Computed values

Compound, Space group, System, Functional, Remark, Highest Γ-point phonon frequency [cm^-1], observed
ScIn2AlN4, Amm2, at 8 GPa, r2SCAN, without LO-TO splitting, 694, -
CsRbAlInO4, "P2/m, No. 10", -, PBEsol, without LO-TO splitting, 521, -
IrAlO4, "I4_1md, No. 109", -, PBEsol, without LO-TO splitting, 776, -
Na2ThAs2, "P-3m1, No. 164", +1.2% (11-20) biaxial strain, PBEsol, without LO-TO splitting, 193, -
L21 Co2MnGa, -, +1.5% axial strain in the [111] direction, PBEsol, without LO-TO splitting, 271, "Co2MnGa (Fm-3m): highest zone-centre phonon 260 cm⁻¹ (film, room-temperature infrared reflectance and transmittance)"
Ge2S3Te, Pm, on the lattice of Hf2S3Te, rVV10, without LO-TO splitting, 295, -
ordered GaAs0.8Sb0.2, "I-4m2, No. 119", constrained to the In5As4Sb lattice, GFN1-xTB (tight binding), without LO-TO splitting, 192, -
ordered CdS0.25Se0.75, "Pmn2_1, No. 31", under an applied pressure of 4.5 GPa, PET-OMAD-S (machine-learned potential), without LO-TO splitting, 302, -
GeBi2S4, "R-3m, No. 166", -, rVV10, without LO-TO splitting, 258, -
Mg2Hg2SSe3, "P3m1, No. 156", -, r2SCAN+D3(BJ), without LO-TO splitting, 357, -
Ga4TeSeS2, Cm, -, rVV10, without LO-TO splitting, 314, -
Cu3AsS4, "P-43m, No. 215", -, PET-OMat-S (machine-learned potential), without LO-TO splitting, 310, -
AuPO4, C2/c, -, PBEsol, without LO-TO splitting, 1059, -
Nb2SiC, "P6_3/mmc, No. 194", -, PBEsol, without LO-TO splitting, 620, -
PdCuPO, "P4/nmm, No. 129", -, HSE06, without LO-TO splitting, 519, -
Cs2MoOF5, "I4mm, No. 107", -3.6% (001) biaxial strain, r2SCAN, without LO-TO splitting, 950, -